Simulation summary

formula & space group & case & method & remark & result & expt. \\
\hline
Ir$_2$NiGa & Fm$\bar{3}$m & - & r2SCAN & - & D(E) averaged from about 0.4 eV below to about 0.4 eV above E$_F$ 0.648 states/eV per atom; spin polarization near the Fermi level -54.15 %; maximum site-projected spin moment 1.072 μB & - \\
Sc$_3$Ir$_2$Co(010) surface & Cmmm & 13.4-Å-thick slab & r2SCAN+rVV10 & - & work function Φ 4.3 eV & - \\
YScCSe & R3m & neutral interstitial xenon, 64-atom supercell, elemental reference states & r2SCAN & - & formation enthalpy 9.3 eV & - \\
Zr$_4$GaPN$_2$(11$\bar{2}$0) surface & P$\bar{6}$m2 & 6.6-Å-thick slab & PET-OMat-S (machine-learned potential) & - & γ$_{surf}$ 1.6 J/m^2 & - \\
LaPtGa$_2$Al(100) surface & Imm2 & 17.0-Å-thick slab & r2SCAN & - & D(E) averaged from about 0.2 eV below to about 0.2 eV above E$_F$ 0.545 states/eV per atom & - \\
TlFeBr$_3$(001) surface & Pnma & 7.5-Å-thick slab & LDA & - & D(E) averaged from about 0.2 eV below to about 0.2 eV above E$_F$ 1.353 states/eV per atom; spin polarization near the Fermi level -100 %; maximum site-projected spin moment 3.332 μB & - \\
PdNiSn & - & (010) thin film, thickness ≈ 9 Å, indices referred to the ordered cell, Ag substituted for the outermost Pd & r2SCAN & - & work function Φ 4.4 eV & - \\
LaOH & R-3m & neutral H vacancy, 24-atom cell, from the pure elements & MACE-MPA-0 (machine-learned potential) & - & formation enthalpy 1.2 eV & - \\
Pt2SSe3 & - & sheet & r2SCAN+SOC & doubtful & ionisation energy 6.1 eV & - \\
W3Sn & Pm-3n & - & vdW-DF-cx & - & D(E) averaged from about 0.4 eV below to about 0.4 eV above E$_F$ 0.514 states/eV per atom & - \\
Sr$_2$SnO$_4$ (strontium orthostannate) & P4$_2$/ncm & substitutional platinum impurity at the tin site, substitution level 1/4 & r2SCAN & - & substitutional energy 3.8 eV & - \\
RbK2SbBr6 & R3 & neutral Rb vacancy, 40-atom cell & MGGAC & - & net spin magnetization integrated over the cell 1.008 μB; maximum site-projected spin moment 0.057 μB & - \\
ScHfRuCo(110) surface & F$\bar{4}$3m & 8.9-Å-thick slab & MACE-MPA-0 (machine-learned potential) & - & γ$_{surf}$ 1.8 J/m^2 & - \\
LaRhNiSnSb & P4/nmm & - & PBEsol & - & volume 20 Å3/atom & - \\
NbW$_3$Se$_4$Te$_4$ & P3m1 & substitutional bismuth impurity at the tungsten site (site 2 of 3), substitution level 1/9 & optB88-vdW & - & D(E) averaged from about 0.4 eV below to about 0.4 eV above E$_F$ 0.391 states/eV per atom & - \\
Hf$_2$ZrS$_4$Se$_2$ & C2 & ultrathin sheet, 3 ML & r2SCAN+D3(BJ) & doubtful & CBM effective mass 0.47 mₑ & - \\
Mg$_2$Sc$_2$Co(110) surface & I4/mmm & 8.8-Å-thick slab & LDA & - & work function Φ 3.7 eV & - \\
Nb$_2$VO$_6$ & P4$_2$/mnm & substitutional indium impurity at the vanadium site, substitution level 1/4 & r2SCAN & not the ground state & a 4.780 angstrom; c-axis length 9.174 angstrom; avg. dopant–NN distance (6 neighbors) 2.148 angstrom; atomic volume change ΔΩ/Ω$_0$ 1.793 % & - \\
Zn3Cd3Sn5GeAs12 & P1 & - & r2SCAN+rVV10 & doubtful: it includes the strain energy of another functional's geometry & ΔE$_{mix}$ vs. P1 ZnCdGe$_2$As$_4$ and P1 ZnCdSn$_2$As$_4$ 4.378 meV/atom & - \\
PbSe (lead(II) selenide) & P6$_3$/mmc & - & PBEsol & - & volume 29 Å3/atom & PbSe (Fm-3m): volume 28.71 Å³/atom (diffraction) \\
MgPd14In & P4/mmm & neutral In-on-Pd antisite (site 4 of 5), 32-atom cell, from the pure elements & r2SCAN+SOC & doubtful: it includes the strain energy of another functional's geometry & formation enthalpy -0.7 eV & - \\
WMo3 & Pm-3n & neutral Mo-on-W antisite, 32-atom cell & r2SCAN & - & mean radial shift ⟨Δr⟩ of the defect's first neighbours (negative if inward) 0.001 angstrom; greatest distance moved by any host atom 0.002 angstrom & - \\
HoPO$_4$ (holmium orthophosphate) & I4$_1$/amd & (110) face, 4.9-Å-thick slab & PBEsol & - & γ$_{surf}$ 0.7 J/m^2 & - \\
V$_3$PtN(100) surface & C2/m & 4.4-Å-thick slab & HSE03 & - & D(E) averaged from about 0.2 eV below to about 0.2 eV above E$_F$ 0.634 states/eV per atom & - \\